Computed values

chalcopyrite CuGaSe2(110) surface, 9.8 Å slab by PBEsol -> surface energy 0.43 J/m²
orthorhombic AuCu3Sn4 in Cmce, In-for-Sn substitution (In_Sn) (next to 1 Au and 5 Cu), 12.5% In-doped by PBEsol -> density of states within about 0.4 eV of the Fermi level 0.301 states/eV per atom
In2Al5AsSb4P2 in Cm by PBEsol -> mean distance from Sb to its 4 nearest neighbours 2.687 Å, mean distance from P to its 4 nearest neighbours 2.470 Å
monoclinic ordered Si0.5Ge0.5 in Pm by PET-OMAD-S (machine-learned potential) -> energy of formation 0.01 eV per atom
CaCl2-type CaBr2, I-for-Br substitution (I_Br), site fraction 1/16 by HSE06@PBE -> computed widest gap near the Fermi level 5.475 eV, computed gap between filled and empty levels 5.475 eV
rock-salt GeTe in Fm-3m by LDA -> volume 25.0 Å³ per atom [experimental value: volume = 26.81 Å³/atom (diffraction)]
Al4N3F3 in C2 by r2SCAN -> hole mass (harmonic mean over directions) 2.039 m_e
monoclinic IrPt2NiSi4 in Pm by PBE -> volume 14.4 Å³ per atom
monoclinic Mg2ZnSi2(001) surface in P2/c, 6.7 Å slab by PET-OMAD-S (machine-learned potential) -> surface energy 0.81 J/m²
orthorhombic Ca2BiNbO6 in Amm2, La-for-Ca substitution (La_Ca), site fraction 1/8 by r²SCAN+rVV10 -> net spin moment of the cell 1 μB, largest spin moment on one atom 0.079 μB
CrPS4 in C2/m, sheet, 1 layer by LDA -> ionization potential 5.64 eV
melilite-type La2Si3N4O3, B-for-Si substitution (B_Si) (next to 4 N), 16.7% B-doped by PBEsol -> net spin moment of the cell 0.943 μB, largest spin moment on one atom 0.138 μB